Simulation summary

B20 OsSi by PET-OMat-S (machine-learned potential) => lowest optical phonon at the zone centre (negative if imaginary) 119.7 cm⁻¹
α-Ti by GGA-PBEsol => density 4.761 g/cm³, mean distance to the nearest neighbour 2.841 Å, lattice constant a 2.898 Å, lattice constant c 4.591 Å, mean distance from the Ti site to its 12 nearest neighbours 2.869 Å [observed: density 4.5 g/cm³ (wire), a = 2.95, c = 4.683 Å (α, hcp)]
TaNbC2 [P-6], +0.8% biaxial strain in the (0001) plane by r²SCAN => lattice constant a 5.348 Å, lattice constant c 5.961 Å, density 10.05 g/cm³, mean distance to the nearest neighbour 2.172 Å, shortest distance from Ta to its first shell of neighbours 2.195 Å, longest distance from Ta to its first shell of neighbours 2.220 Å
SnCdSSe, 2D sheet by PET-OMat-S (machine-learned potential) => lowest optical phonon at the zone centre (negative if imaginary) 64.59 cm⁻¹
orthorhombic TiW [Cmmm, #65] by GGA-PBE => density of states within about 0.2 eV of the Fermi level 1.402 states/eV per atom, mean Fermi velocity 3.964 10⁵ m/s, energy relative to the P4/mmm structure -160.0 meV/atom
ReMoO6 [P4mm] by r²SCAN => bulk modulus 194 GPa
GeSb2Se4, 2D sheet by LDA (remark: doubtful) => work function 5.9 eV
tetragonal La2NiInSb4 [P-4m2, #115] by GGA-PBE => volume 26 Å³/atom
tetragonal Sc3InN4 [P4/mmm, #123], -2% [100] uniaxial strain by PET-MAD-S 1.6 (machine-learned potential) => volume 11 Å³/atom
tetragonal BaSrRu2O6 [P4/mmm, #123] by GGA-PBE => formation energy -1.7 eV/atom
cubic CaFCl [F-43m, #216] by LDA => volume 18 Å³/atom [observed: CaFCl (P4/nmm): volume 17.23 Å³/atom (diffraction)]
tetragonal InSe [I4/mcm, #140] by r²SCAN+SOC (remark: without LO-TO splitting) => highest zone-center phonon 234 cm-1 [observed: InSe (gamma (layered), R3m): highest zone-centre phonon 227 cm⁻¹ (Raman)]
cubic In4As3P [P-43m, #215] by AM05 => volume 28 Å³/atom
GaS, 2D sheet by PBEsol+D3 => ionization potential 6.2 eV
RhCd2 [P4/mmm], -0.8% biaxial strain in the (001) plane by MACE-MPA-0 (machine-learned potential) => lowest optical phonon at the zone centre (negative if imaginary) 84.19 cm⁻¹
tetragonal Al2SbAs [P-4m2, #115] by r²SCAN => hole mass (harmonic mean over directions) 0.224 m_e, shear modulus (Hill average) 37.83 GPa, Young's modulus (Hill average) 94.93 GPa, elastic constant C11 122.1 GPa, elastic constant C12 24.51 GPa
monoclinic ScGa4Al3N8 [Pm, #6] by LDA => electron effective mass 0.25 m_e
trigonal Cr2MnP3 [P-3m1, #164] by SevenNet-0 (machine-learned potential) (remark: doubtful: it relaxed to a cell whose proportions differ from the given one's by over 8%) => formation energy -0.6 eV/atom
tetragonal Sr2TiNbO6 [P4/mmm, #123], +1.5% [100] uniaxial strain by GGA-PBEsol => volume 13 Å³/atom
MoS2, 2D sheet, in the unit cell of MoSe2 by GGA-PBE => calculated band gap 0.8 eV
monoclinic CdMn2O3 [C2/m, #12], alternating spin-up and spin-down (010) planes by LDA => magnetic moment 0.0 μB/atom
tetragonal SnSi2Ge3 [I-4m2, #119] by SevenNet-l3i5 (machine-learned potential) => shear modulus (Hill average) 28.08 GPa, Young's modulus (Hill average) 73.98 GPa, elastic constant C11 110.5 GPa, elastic constant C12 44.55 GPa, elastic constant C13 50.47 GPa, elastic constant C33 95.45 GPa
trigonal Al2PAs [P3m1, #156] by r²SCAN => elastic constant C33 173.3 GPa, elastic constant C44 38.29 GPa, Poisson's ratio (Hill average) 0.262, Vickers hardness (empirical estimate) 7.071 GPa, longitudinal speed of sound in a polycrystal 6.888 km/s, transverse speed of sound in a polycrystal 3.912 km/s
WSe2, 2D sheet, in the unit cell of WS2 by revPBE => ionization potential 4.8 eV